First-principles data

DFT (PBE) predicts that an atomically thin sheet of WSeTe (biaxially strained in plane by +0.8%) has a lowest optical-branch frequency at the BZ center (negative for an imaginary mode) of 135.3 cm⁻¹.
DFT (PBEsol) predicts that WGeSi in #107 has an atomic volume of 14.2 A^3/atom.
WC predicts that the barium tin telluride BaSnTe2 in #166 (constrained to the BaHgTe2 lattice) has a calculated minimum direct energy gap of 1.046 eV.
mBJ predicts that the calcium lead tin oxide CaPbSn2O6 in #25 has an electron effective mass m* of 0.32 m_0.
DFT (PBEsol) gives the copper gallium indium oxide Cu2GaInO4 in #164 a C33 of 413.9 GPa and a C44 of 22.59 GPa.
GW (G₀W₀@LDA) gives CsKMgSe2 in P-4m2 a calculated band gap Eg of 2.61 eV.
GW (G₀W₀@PBE) predicts that Ru4GeSi3 in #146 (remark: doubtful: the step to a band edge, which was taken from another method's bands, may not hold here) has a calculated band gap Eg of 0.29 eV.
DFT (PBEsol) predicts that TiMoRu2 in P4/mmm (on the lattice of TiNbRu2) has a ⟨dNN⟩ of 2.648 Å and a ⟨d⟩ from the Mo site to its 14 NNs of 2.887 Å.
WC gives the iron nickel silicide FeNiSi2 in #4 (-4.5% equibiaxial strain in (001)) a calculated band gap Eg of 0.00 eV.
DFT-LDA gives CsCl-type MgSc (uniaxial strain ε = +1% along [110]) an atomic volume of 21.7 A^3/atom.
DFT (PBEsol) gives the zirconium titanium selenide ZrTiSe4 in #115 an a-axis length of 4.501 Å, a c of 6.510 Å, a density ρ of 5.728 g/cm3, a ⟨dNN⟩ of 2.615 Å, a shortest bond length from Ti to its first coordination sphere of 2.584 Å and a longest Ti–neighbour distance in the first coordination sphere of 2.584 Å.
DFT (PBEsol) predicts that Ge2Au2Te5 in P3m1 (P3m1 order with 43% unlike pairs) has an atomic volume of 24.7 A^3/atom.
DFT (PBEsol) predicts that a sheet of ZrSnS2Se2 (-3% biaxial strain in its plane) (remark: doubtful) has a work function φ of 5.77 eV.
PW91 predicts that SiGe in #119 has an electronic density of states near the Fermi level (within about 0.2 eV) of 0.379 states/eV per atom and an average band velocity magnitude at EF of 13.17 10⁵ m/s.
EAM (force field) gives Ag2CuAl9 in P4/mmm a lowest optical-branch frequency at the BZ center (negative for an imaginary mode) of 69.66 cm⁻¹.
Experiment gives Ir (Fm-3m) a shear modulus of 210 GPa (fcc), a Young's modulus of 510 GPa, a C11 of 599.47 GPa (single crystal, 298 K) and a C12 of 242 GPa (fcc, 298 K). DFT (PBEsol) gives fcc Ir in Fm-3m an electronic density of states near the Fermi level (within about 0.2 eV) of 0.895 states/eV per atom, an average band velocity magnitude at EF of 8.039 10⁵ m/s, a shear modulus (VRH average) of 241.0 GPa, a Hill-averaged Young's modulus of 599.9 GPa, a C11 of 649.2 GPa and a C12 of 262.4 GPa.
WC predicts that Sn3SeTe2 in #164 has an atomic volume of 29.3 A^3/atom.
PET-OMAD-S (machine-learned potential) gives the zinc tantalum antimonide ZnTaSb2 in #160 (remark: without LO-TO splitting) an ω_max(Γ) of 207 cm⁻¹.
DFT (PBE) predicts that LaIrPb3 intermetallic in #107 has a lowest optical-branch frequency at the BZ center (negative for an imaginary mode) of 40.50 cm⁻¹.
As measured, Ni2CuSn (Fm-3m) has a volume of 13.05 Å³/atom (diffraction). optB88-vdW predicts that Heusler Ni2CuSn has an atomic volume of 13.6 A^3/atom.
DFT-LDA predicts that α′-Ag3In in #221 (uniaxial strain ε = +3% along [001]) (remark: doubtful: the k-mesh, or the interpolation on it, may be too coarse; without LO-TO splitting) has an ω_max(Γ) of 177 cm⁻¹.
PET-MAD-S 1.6 (machine-learned potential) predicts that Al6P2As3Sb in #8 (uniaxial strain ε = +1.6% along [001]) has an atomic volume of 23.4 A^3/atom.
DFT (PBE) gives NbWCO in #51 (constrained to the NbWCN lattice) an electronic density of states near the Fermi level (within about 0.2 eV) of 0.483 states/eV per atom.
DFT (PBE) gives Hf2ZrSi3N8 in #1 (remark: doubtful) an electron effective mass m* of 1.04 m_0.